vanadium indium carbide V$_2$InC (P6$_3$/mmc, #194), (0001) biaxial strain, ε = -3%; r²SCAN; computed band-gap energy: 0.00 eV
TlInClBr (P4mm, #99); GGA-PBE (remark: doubtful); m$_e$*: 0.26 mₑ
manganese platinum selenide MnPtSe$_2$ (P$\bar{3}$m1, #164); GGA-PBE; mean distance to the closest neighbouring atom: 2.657 Å; cell parameter a: 3.926 Å; c: 5.603 Å; ⟨d⟩ from the Se site to its 6 NNs: 2.665 Å
GeSi2O6 (C222), at 4 GPa; HSE03; computed band-gap energy: 6.08 eV
tantalum zirconium nitride TaZrN$_2$ (P3m1, #156); MACE-MPA-0 (machine-learned potential) (remark: doubtful: it relaxed to a cell whose proportions differ from the given one's by over 8%); volume per atom: 13.7 Å³ per atom
zinc oxide (ZnO) (F$\bar{4}$3m, #216), +3% biaxial strain in (111), no Poisson relaxation; GGA-PBEsol; mean distance to the closest neighbouring atom: 2.005 Å; minimum first-shell coordination distance d$_{min}$ of Zn: 2.005 Å; longest center-to-vertex distance in the Zn coordination polyhedron: 2.017 Å
rock salt thallium(I) bromide; GGA-PBE; harmonic average of the effective mass of holes over crystal directions: 0.483 mₑ; vs observed: TlBr (cubic, Pm-3m): hole mass 0.7 m_e (polaron)
tantalum tungsten molybdenum sulfide TaWMo$_2$S$_8$ (P3m1, #156), keeping the TaWMo$_2$Se$_8$ lattice; vdW-DF2 (remark: doubtful); density of electronic states g(E) within roughly 0.4 eV on either side of the Fermi level: 0.199 states/eV per atom
BaPbZr2O6 (Pmm2); GGA-PBE; m$_e$*: 0.62 mₑ
H$_4$NF Ih, (0001) biaxial strain, ε = -1%; LDA (remark: doubtful); harmonic average of the effective mass of holes over crystal directions: 5.438 mₑ
GaAlAsSb (R3m); GGA-PBE; cell parameter a: 4.221 Å; c: 20.73 Å; crystal density: 4.567 g/cc; mean distance to the closest neighbouring atom: 2.541 Å; minimum first-shell coordination distance d$_{min}$ of Ga: 2.495 Å; longest center-to-vertex distance in the Ga coordination polyhedron: 2.626 Å
Sr3NCl3 (Pm-3m); GGA-PBEsol; harmonic average of the effective mass of holes over crystal directions: 0.528 mₑ; shear modulus (VRH average): 29.24 GPa; VRH Young's modulus: 72.58 GPa; elastic constant C$_{11}$: 110.3 GPa; elastic constant C$_{12}$: 14.99 GPa
zinc-blende GaN (F-43m); GGA-PBE; volume per atom: 11.8 Å³ per atom; vs observed: GaN (P63mc): volume 11.52 Å³/atom (diffraction)
CrTaO4 (Cmmm), -2% biaxial strain in the (001) plane; MACE-MPA-0 (machine-learned potential); frequency of the lowest Γ-point optical mode (negative values denote imaginary frequencies): 56.93 1/cm
LiRhSc2 (Fm-3m); GGA-PBEsol; density of electronic states g(E) within roughly 0.2 eV on either side of the Fermi level: 0.622 states/eV per atom; average v$_F$: 4.042 10⁵ m/s; shear modulus (VRH average): 33.22 GPa; VRH Young's modulus: 89.03 GPa; elastic constant C$_{11}$: 148.1 GPa; elastic constant C$_{12}$: 65.15 GPa
KSrHfBiO$_6$ (F$\bar{4}$3m, #216), (001) biaxial strain, ε = +2.25%; GGA-PBEsol; total energy per atom referenced to zero strain: 14.45 meV per atom; average in-plane stress (tensile positive): 7.137 GPa
L10 PtPd, (001) biaxial strain, ε = +0.75%; GGA-PBE; cell parameter a: 2.814 Å; c: 3.903 Å; crystal density: 16.19 g/cc; mean distance to the closest neighbouring atom: 2.787 Å; minimum first-shell coordination distance d$_{min}$ of Pt: 2.787 Å; longest center-to-vertex distance in the Pt coordination polyhedron: 2.814 Å
ordered Hf$_{0.5}$Zr$_{0.5}$NI, two-dimensional crystal; PBE0@PBE (remark: doubtful); VBM depth below vacuum: 5.80 eV
ordered Al$_{0.5}$In$_{0.5}$N (P$\bar{4}$m2, #115), keeping the AlGaN$_2$ lattice; r²SCAN; computed band-gap energy: 2.16 eV; vs observed: Al0.5In0.5N (alloy, wurtzite, P63mc): optical gap 2.56 eV (film, sputtered on sapphire, degenerate n-type 10^20-10^21 cm-3, Burstein-Moss shifted)
SnGe (P3m1), +2% biaxial strain in the (0001) plane; GFN1-xTB (tight binding); volume per atom: 29.3 Å³ per atom
PtVGeSi (Pm, #6); GGA-PBE; heat of formation: -0.39 eV atom⁻¹
Pt (Fm-3m); AM05; volume per atom: 14.9 Å³ per atom; vs observed: volume 15.09 Å³/atom (diffraction)
MnTe2 (Pa-3); revPBE; density of electronic states g(E) within roughly 0.4 eV on either side of the Fermi level: 0.572 states/eV per atom; degree of spin polarisation around E$_F$: -3.42 %; maximum local spin moment: 3.914 Bohr magnetons; vs observed: ordered moment 5 μB (pyrite, for Mn)
rock salt neodymium monosulfide, [001] axis strained uniaxially by +1.2%; HSE; computed band-gap energy: 0.00 eV; vs observed: unstrained NdS (NaCl type, Fm-3m): band gap 0 eV (a metal, no gap)
intermetallic CoCuAl (Pmmm, #47); GGA-PBEsol; density of electronic states g(E) within roughly 0.2 eV on either side of the Fermi level: 0.929 states/eV per atom; degree of spin polarisation around E$_F$: -61.86 %; maximum local spin moment: 1.697 Bohr magnetons
ordered In$_{0.5}$Sc$_{0.25}$Al$_{0.25}$N (P3m1, #156); r²SCAN; computed direct band gap: 1.348 eV
intermetallic TiNb$_3$Li$_4$ (Im$\bar{3}$m, #229), -3% biaxial strain in (111), no Poisson relaxation; GGA-PBEsol (remark: without LO-TO splitting); maximum zone-center phonon frequency (no LO-TO splitting): 524 1/cm
PtCoPd (P3m1); LDA; density of electronic states g(E) within roughly 0.2 eV on either side of the Fermi level: 1.133 states/eV per atom; average v$_F$: 3.625 10⁵ m/s; degree of spin polarisation around E$_F$: -64.77 %; maximum local spin moment: 2.040 Bohr magnetons
cesium nickel hafnium fluoride CsNiHfF$_7$ (Cmcm, #63); PBE+U; cell parameter a: 6.536 Å; b lattice parameter: 11.63 Å; c: 8.160 Å
Ag3Au3Sn2 (Pm); SevenNet-0 (machine-learned potential); volume per atom: 19.7 Å³ per atom
lead zirconium niobium oxide Pb$_2$ZrNbO$_6$ (P4/mmm, #123), +3% [001] uniaxial strain, lateral dimensions fixed; TPSS; density of electronic states g(E) within roughly 0.2 eV on either side of the Fermi level: 0.352 states/eV per atom; total energy per atom referenced to zero strain: 10.95 meV per atom; uniaxial stress (+ tensile, − compressive): 8.244 GPa
ordered CsCl$_{0.6}$Br$_{0.4}$ (Immm, #71); optB88-vdW (remark: doubtful); harmonic average of the effective mass of holes over crystal directions: 1.512 mₑ